Calculated properties

LDA gives Heusler Ni2HfGa a ΔH_f of -0.60 eV per atom. r2SCAN with independent particles and HSE06's gap, where absorption reaches 1 per μm gives copper diphosphide (space group P2_1/c, #14) (geometry: r2SCAN) a calculated optical gap of 1.91 eV. Measurements on CuP2 (P21/c) find a band gap of 1.51 eV (optical absorption edge at room temperature). PBE+D3 gives LiBaB9O15 (space group R-3c) a mean atomic volume of 11.6 Å³/atom. Experimentally, it has a volume of 11.43 Å³/atom (diffraction). LDA gives Ba2TiGe2O8 (space group Cmm2) a ΔH_f of -2.76 eV per atom. GGA-PBE predicts that lithium perchlorate (space group Pnma, #62) has a mean atomic volume of 12.8 Å³/atom. When LiClO4 (Pnma) is measured, the volume is 12.05 Å³/atom (diffraction). MS2 predicts that neodymium ditelluride (space group P4/nmm, #129) has a lattice parameter a of 4.443 Å and a cell length c of 9.088 Å. Experiment gives it a = 4.413, c = 9.026 Å (diffraction). LAK gives livingstonite (HgSb4S8) a ΔH_f of -0.27 eV per atom. r2SCAN+rVV10 predicts that LiN3 (space group C2/m) has a mean atomic volume of 10.4 Å³/atom. AM05 predicts that orthorhombic perovskite sodium manganese trifluoride has a compression modulus of 60 GPa. HSE06 predicts that gadolinium cuprate (space group I4/mmm, #139) has a lattice parameter a of 3.887 Å and a cell length c of 11.860 Å. Measurements on Gd2CuO4 (I4/mmm) find a = 3.892, c = 11.878 Å (295 K, X-ray diffraction). rVV10 gives Na5Al3F14 (space group P4/mnc, #128) a mean atomic volume of 11.7 Å³/atom. When it is measured, the volume is 11.63 Å³/atom (diffraction). PBE0 gives ZnBr2 (space group I41/acd) (remark: it relaxed far from the starting structure) a calculated electronic band gap of 5.58 eV. HSEsol gives ScRh3 (space group Pm-3m) a net magnetization of 0.00 μB per atom. vdW-DF3-opt2 gives lacunar spinel GaV4S8 (space group F-43m, #216) a spin contribution to the V magnetic moment of 0.16 μ_B. Measurements on GaV4S8 (rhombohedral lacunar spinel, R3m) find an ordered moment of 0.22 μB (for V, 1.5 K, powder neutron diffraction). r2SCAN+rVV10 gives cubic zirconium dioxide a TO phonon wavenumber at the Brillouin zone centre of 252 cm⁻¹. When it is measured, the zone-centre TO phonon is 354 cm⁻¹ (fluorite). revTPSS predicts that skutterudite CeFe4P12 has a ΔH_f of -0.69 eV per atom.